Calculated properties

With hybrid DFT (HSE06), we obtain for gamma-NaAlO$_{2}$ a calculated smallest direct gap of 5.473 eV.
With mBEEF, we obtain for NbPdGe (P63/mmc) a DOS near E$_{F}$ (about ±0.2 eV) of 0.561 states/eV per atom.
Calculations on Zr$_{2}$VB$_{4}$ (Immm, No. 71) (cell parameters taken from Ta$_{2}$VB$_{4}$) with DFT-LDA yield a DOS near E$_{F}$ (about ±0.2 eV) of 0.378 states/eV per atom.
Calculations on KAuO$_{2}$ (C2/m, No. 12) with PBEsol+D3(BJ) yield a calculated electronic band gap of 1.0 eV.
With hybrid DFT (HSE06), we obtain for Ag$_{2}$MnPbTe$_{4}$ (I$\bar{4}$2m, No. 121) a volume per atom of 34 Å³/atom.
Calculations on Ti$_{6}$HfTa$_{2}$In$_{3}$ (Cmmm, No. 65) with DFT (PBEsol) yield an incompressibility of 119 GPa.
With vdW-DF, we obtain for Rh$_{2}$In$_{2}$Sn (P$\bar{3}$m1, No. 164) (remark: without LO-TO splitting) a highest-frequency Γ mode without LO–TO splitting of 176 cm⁻¹.
Calculations on Sn$_{3}$S$_{2}$Se$_{4}$ (P$\bar{3}$m1, No. 164) with LDA (VWN) yield a calculated smallest direct gap of 0.823 eV.
With hybrid DFT (HSE06), we obtain for Hg$_{3}$Te$_{2}$Cl$_{2}$ (I2$_{1}$3, No. 199) a volume per atom of 31 Å³/atom. Measurements on it find a volume of 29.01 Å³/atom (diffraction).
With N12-SX, we obtain for PdFeOTe (P4/nmm) (at 3 GPa) a largest local magnetic moment (spin contribution) of 3.339 μ_B.
With DFT (r2SCAN), we obtain for ScPO4 (P2/c) a formation energy of -2.8 eV/atom.
With DFT (r2SCAN), we obtain for La$_{2}$C$_{2}$P$_{4}$ClF (Pm, No. 6) a calculated smallest direct gap of 0.609 eV.
Calculations on ZrNi$_{2}$Si$_{2}$ (I4/mmm, No. 139) ((001)-plane biaxial strain: +1.2%) with DFT (r2SCAN) yield a perpendicular strain ε$_{⊥}$ along the (001) normal of -1.230 %.
Calculations on L21 Co$_{2}$MnGa ((111)-plane biaxial strain: +1%) with hybrid DFT (HSE06) yield a magnetic moment per atom of 1.9 μB/atom. As measured, unstrained Co2MnGa (Fm-3m) has a saturation moment per atom of 1.018 μB (single crystal, 5 K, SQUID magnetometry).
With rVV10, we obtain for InSiS$_{3}$ (P$\bar{3}$1m, No. 162) a hole effective mass (harmonic mean over directions) of 1.327 m_0, a Voigt–Reuss–Hill shear modulus of 17.94 GPa, an E$_{VRH}$ of 46.03 GPa, an elastic constant C$_{11}$ of 112.1 GPa, an elastic constant C$_{12}$ of 36.01 GPa and an elastic constant C$_{13}$ of 10.08 GPa.
With hybrid DFT (HSE06), we obtain for Rb$_{2}$SeCl$_{4}$IBr (I4mm, No. 107) ((110)-plane biaxial strain: +1.2%) a calculated smallest direct gap of 2.849 eV.